- SnGeC (Imm2): DFT-r2SCAN mean density of states in a window of roughly ±0.2 eV centred on E_F 0.304 states/eV per atom
- tetragonal MnTe (No. 119): RPBE maximum site-projected spin moment 3.991 μ_B [measured: MnTe (NiAs type, P63/mmc): ordered moment 5 μB (for Mn)]
- trigonal CdZnSSe (No. 156), -2.4% biaxial strain in the (0001) plane: DFT-PBE (remark: without LO-TO splitting) top zone-centre optical mode 289 cm⁻¹
- rhombohedral HfZr2GeO8 (No. 166): DFT-PBEsol ΔE_f -2.9 eV atom⁻¹
- rhombohedral ZnGePAs (No. 160), +1% biaxial strain in the (0001) plane: DFT (LDA) volume per atom 21 Å3/atom
- monoclinic GeSi2N4 (No. 9), -1.6% uniaxial strain along [010]: DFT-PBE volume per atom 10 Å3/atom
- monoclinic TaOBr3 (No. 12): rVV10 volume per atom 25 Å3/atom
- monoclinic LiFeSnO4 (No. 5), on the lattice of LiFeTiO4: DFT-PBE average nearest-neighbor distance ⟨d_NN⟩ 1.972 Å, Sn-site bond length averaged over the 6 nearest neighbours 2.020 Å
- tetragonal ScBiAl2O6 (No. 121): MACE-MPA-0 (machine-learned potential) volume per atom 10 Å3/atom
- tetragonal NbZrSi2O8 (No. 115): MACE-MPA-0 (machine-learned potential) ΔE_f -2.5 eV atom⁻¹
- wurtzite CdTe, -3% biaxial strain in the (0001) plane, other dimensions held: DFT-PBEsol calculated bandgap 0.8 eV [measured: CdTe (P63mc): band gap 1.47 eV (film, UV-Vis absorption)]
- GeF2 (P212121): rev-vdW-DF2 m_h* (harmonic average over directions) 2.422 m_0
- hexagonal ScIn2AlO6 (No. 187): DFT-r2SCAN (remark: doubtful) m_h* (harmonic average over directions) 2.529 m_0
- orthorhombic PbSiH8 (No. 38): DFT-PBEsol ΔE_f 0.3 eV atom⁻¹
- niccolite (NiAs), +2% biaxial strain in the (10-10) plane: DFT-PBEsol c 5.042 Å, density 7.859 g/cm3, average nearest-neighbor distance ⟨d_NN⟩ 2.422 Å, d_min(As–first shell) 2.422 Å, distance from As to its farthest first-shell neighbor 2.434 Å, out-of-plane strain normal to (10-10) -2.297 % [measured: unstrained NiAs (NiAs type, P63/mmc): a = 3.619, c = 5.049 Å; unstrained NiAs (niccolite, P63/mmc): density 7.8 g/cm³]
- BN, freestanding sheet, -1.5% biaxial strain in its plane: DFT-r2SCAN total energy per atom referenced to zero strain 15.18 meV/atom, average in-plane stress (tensile positive) -5.977 N/m
- monoclinic WMoS4 (No. 12), at 6 GPa: GFN1-xTB (tight binding) (remark: doubtful) effective mass of electrons 0.89 m_0
- tetragonal SnSi3 (No. 115), +2.25% uniaxial strain along [110]: DFT-PBE mean lateral strain ε_lat -0.610 %
- orthorhombic Ga4NPAs2 (No. 25): PBE+D3(BJ) density 4.975 g/cm3, average nearest-neighbor distance ⟨d_NN⟩ 2.159 Å, cell parameter a 3.855 Å, length of lattice vector b 5.993 Å, c 6.843 Å, average Ga-site bond length (first coordination sphere) 2.177 Å
- tetragonal BaO (No. 129): DFT-HSE06 calculated smallest valence-to-conduction band gap at the same k-point 4.923 eV [measured: BaO (NaCl type, Fm-3m): smallest direct gap 3.98 eV (single crystal, 2 K, direct gap at X point)]
- CuRhAl2 (P4/mmm): PET-OMat-S (machine-learned potential) Hill shear modulus 49.86 GPa, modulus of elasticity (Hill average) 134.7 GPa, c11 247.1 GPa, c12 66.73 GPa, c13 138.1 GPa, c33 171.2 GPa
- SrMgSe2 (P4/mmm): DFT-PBEsol m_h* (harmonic average over directions) 0.307 m_0
- hexagonal BaHfIr6Si4 (No. 191): DFT-PBE mean density of states in a window of roughly ±0.4 eV centred on E_F 0.354 states/eV per atom
- rock-salt LaN: r²SCAN+D3(BJ) volume per atom 18 Å3/atom [measured: volume 18.62 Å³/atom (diffraction)]
- orthorhombic CoNiSi2 (No. 26), -1.5% biaxial strain in the (010) plane: PET-OMAD-S (machine-learned potential) total energy per atom referenced to zero strain 6.120 meV/atom, mean in-plane stress σ_∥ (positive = tensile) -5.689 GPa
- rhombohedral Sn2GeSi (No. 160): PET-OMat-S (machine-learned potential) volume per atom 29 Å3/atom
- Zn6GaBi (R-3m): DFT (LDA) (remark: doubtful: it includes the strain energy of another functional's geometry) ΔE_f 0.2 eV atom⁻¹
- Ta2W3CrC6 (Cm): PET-OMat-S (machine-learned potential) volume per atom 11 Å3/atom
- rhombohedral MgZnTe2 (No. 160): DFT-PBE bulk modulus B 36 GPa
- rhombohedral PbVN2 (No. 166), at 12 GPa: DFT-PBEsol mean density of states in a window of roughly ±0.2 eV centred on E_F 0.396 states/eV per atom, average Fermi velocity 4.100 10⁵ m/s
- HfZrS4, sheet, -1% biaxial strain in its plane: DFT (LDA) m_h* (harmonic average over directions) 0.224 m_0
- triclinic Ta2W2Se7Te (No. 1), +2.4% uniaxial strain along [001], other dimensions held: r²SCAN+D3(BJ) average nearest-neighbor distance ⟨d_NN⟩ 2.575 Å, d_min(Se–first shell) 2.547 Å, distance from Se to its farthest first-shell neighbor 2.615 Å